According to DFT-PBE, Ti substituting for Mo in CrMoCN (space group P3m1) (1 in 9) (remark: doubtful) has a unit-cell parameter a of 2.810 angstrom, a lattice constant c of 5.433 angstrom, an average distance from the impurity site to the 6 nearest atoms of 2.163 angstrom and a per-atom volume change ΔV/V0 of -0.223 %.
At the DFT-PBE level, hexagonal WC (space group P-6m2, no. 187) shows a mean atomic volume of 10.5 Å³ per atom. In the lab, it shows a volume of 10.38 Å³/atom (diffraction).